HfZrO4 (HZO) (P-4m2), ε_biax = +2.4% in the (001) plane, all other strains zero by PBEsol (remark: without LO-TO splitting) => highest zone-center phonon frequency 625 cm-1
SiGe (I-4m2), under biaxial strain of -2.4% in the (001) plane by RPBE (remark: without LO-TO splitting) => highest zone-center phonon frequency 472 cm-1; vs experiment: Si0.5Ge0.5 (diamond-type random alloy, Fd-3m): highest zone-centre phonon = 490 cm⁻¹ (film, 300 K, Raman scattering)
Rb2Te (rubidium telluride) (Fm-3m), constrained to the Rb2Se lattice by PBEsol (remark: without LO-TO splitting) => highest zone-center phonon frequency 115 cm-1
orthorhombic tridymite (silicon dioxide) (C222_1) by PBEsol (remark: without LO-TO splitting) => highest zone-center phonon frequency 1234 cm-1; vs experiment: SiO2 (rutile (stishovite), P42/mnm): highest zone-centre phonon = 967 cm⁻¹ (Raman scattering)
LuAl3O6 (R3), constrained to the GaAl3O6 lattice by PBEsol (remark: without LO-TO splitting) => highest zone-center phonon frequency 817 cm-1
Ti2PdNiSi2 (P21/m) by PET-OMat-S (machine-learned potential) (remark: without LO-TO splitting) => highest zone-center phonon frequency 396 cm-1
tetragonal barium peroxide, under biaxial strain of +1.6% in the (100) plane by PBEsol (remark: without LO-TO splitting) => highest zone-center phonon frequency 909 cm-1; vs experiment: unstrained BaO2 (I4/mmm): highest zone-centre phonon = 843 cm⁻¹ (powder, Raman)
In3GaSe3S (P3m1), -1.2% biaxial strain in the (0001) plane by PET-OMat-S+D3(BJ) (machine-learned potential) (remark: without LO-TO splitting) => highest zone-center phonon frequency 285 cm-1